Calculated properties

Calculations on anatase TiO2 with DFT-HSE06 yield a calculated E_gap of 3.64 eV. In the lab, it shows a band gap of 3.2 eV (anatase, bulk). With DFT (LDA), we obtain for HfSiC2 [P-4m2] (uniaxially strained by -3% along [100]) a ΔE vs. the undeformed cell of 10.74 meV atom⁻¹ and a uniaxial stress (+ tensile, − compressive) of -9.318 GPa. Calculations on CuAu-ordered Ga2AsSb [P-4m2] with DFT-PBEsol yield an a-axis length of 4.167 Å, a c-axis length of 5.896 Å, a calculated density of 5.452 g cm⁻³ and an average distance from each atom to its closest neighbor of 2.524 Å. Calculations on cubic BAs [F-43m] (uniaxially strained by +3% along [111]) with HSE06@PBE yield a calculated direct band gap of 3.516 eV. In experiments on unstrained BAs (F-43m), the smallest direct gap is 4.12 eV (298 K, ellipsometry). With optB88-vdW, we obtain for alpha-Ta (+2% (001) biaxial strain) a calculated E_gap of 0.00 eV. Experimentally, unstrained Ta (Im-3m) has a band gap of 0 eV (a metal, no gap). Calculations on NaCl-type ScP with DFT-PBEsol yield a volume of 18.1 Å³/atom. When it is measured, the volume is 18.74 Å³/atom (diffraction). Calculations on TiPtCoAl [P4mm] with PET-OMat-S (machine-learned potential) yield a volume of 14.1 Å³/atom. Calculations on CaCu5 [P6/mmm] with DFT-PBEsol yield an out-of-plane (c-axis) ρλ product of 6.728 10⁻¹⁶ Ω m². With HSE06@PBE, we obtain for sphalerite (ZnS) (uniaxially strained by +1% along [110]) a calculated E_gap of 3.37 eV. In the lab, unstrained ZnS (cubic, F-43m) shows a band gap of 3.8 eV (single crystal). With PBE0@PBE, we obtain for sinoite (Si2N2O) (uniaxially strained by +1% along [010]) a calculated direct band gap of 7.234 eV. Calculations on In2GaN3 [I-4m2] with PET-OMAD-S (machine-learned potential) yield a compression modulus of 144 GPa. Calculations on InGa2AlP4 [P-4m2] with PBE+D3 yield a volume of 22.0 Å³/atom. With MACE-MPA-0 (machine-learned potential), we obtain for B2 YZn [Pm-3m] (-1.5% uniaxial strain along [001]) a volume of 22.7 Å³/atom. In experiments on unstrained YZn (Pm-3m), the volume is 22.90 Å³/atom (diffraction). With rigid-ion Morse (force field), we obtain for MgZnO2 [P3m1] (+1.5% uniaxial strain along [0001]) a volume of 11.9 Å³/atom. With DFT-PBEsol, we obtain for ZrAu2In [Fm-3m] (same cell size and shape as ZrCu2In) a D(E) averaged from about 0.2 eV below to about 0.2 eV above EF of 0.305 states/eV per atom. With DFT-r2SCAN, we obtain for hcp Mg [P63/mmc] (+0.5% (0001) biaxial strain) (remark: without LO-TO splitting) an ω_max(Γ) of 263 cm⁻¹. Experiment gives unstrained Mg (hcp, P63/mmc) a highest zone-centre phonon of 7.23 THz, or 241 cm⁻¹ (290 K, Γ3+ mode, from force-constant fit to measured phonon data).